Ba2HfVS6 (space group P-3m1) was studied in PET-OMat-S (machine-learned potential), where its atomic volume equals 24.1 Å³/atom. zirconium tungsten silicide (ZrWSi₄) (space group Amm2) was studied in PBE, where its atomic volume equals 15.4 Å³/atom. HfZrSi4N6 (space group P3m1) was studied in PBE, where its atomic volume equals 10.9 Å³/atom. Within MACE-MPA-0+D3(BJ) (machine-learned potential), calcium lead tin oxide (CaPb₂Sn₃O₉) (space group P4mm) is found to have an atomic volume of 13.7 Å³/atom. Within PBE, Cs₆OBr₄ (space group R3̄c) is found to have an atomic volume of 45.3 Å³/atom. the La-Rh-Li compound La₂Rh₂Li (space group P4/mbm) was studied in PBEsol, where its atomic volume equals 22.1 Å³/atom. Within PBEsol, copper indium tungsten oxide (CuInW₂O₈) (space group C2/c) is found to have an atomic volume of 11.5 Å³/atom. As measured, it has a volume of 11.68 Å³/atom (diffraction). Within PET-OMat-S (machine-learned potential), Mn2FeCo (space group Immm) (+0.8% biaxial strain in the (001) plane) is found to have an atomic volume of 11.3 Å³/atom. Within revPBE, aluminum (Al) is found to have an atomic volume of 16.7 Å³/atom. Experiment gives Al (Fm-3m) a volume of 16.60 Å³/atom (diffraction). Cd2Zn2S3Se (space group P3m1) (+3% biaxial strain in the (0001) plane) was studied in PBEsol, where its atomic volume equals 23.6 Å³/atom. Within PBEsol, B4N2AsP (space group P1) (-1% uniaxial strain along [001]) is found to have an atomic volume of 10.1 Å³/atom. LiMgPtSn (space group F-43m) was studied in PBEsol, where its atomic volume equals 16.5 Å³/atom. When LiMgPtSn (F-43m) is measured, the volume is 16.36 Å³/atom (diffraction). Within MACE-MPA-0 (machine-learned potential), zinc manganese telluride (ZnMnTe₂) (space group Cm) is found to have an atomic volume of 31.4 Å³/atom. Within PBE, SnSiO4 (space group Imm2) is found to have an atomic volume of 21.5 Å³/atom. Within r2SCAN, yttrium scandium gallium nitride (Y₃Sc₄GaN₈) (space group Pmmm) (-1% uniaxial strain along [100]) is found to have an atomic volume of 12.4 Å³/atom. Within PBE, the Re-Ga compound ReGa₃ (space group P4₂/mnm) is found to have an atomic volume of 19.0 Å³/atom.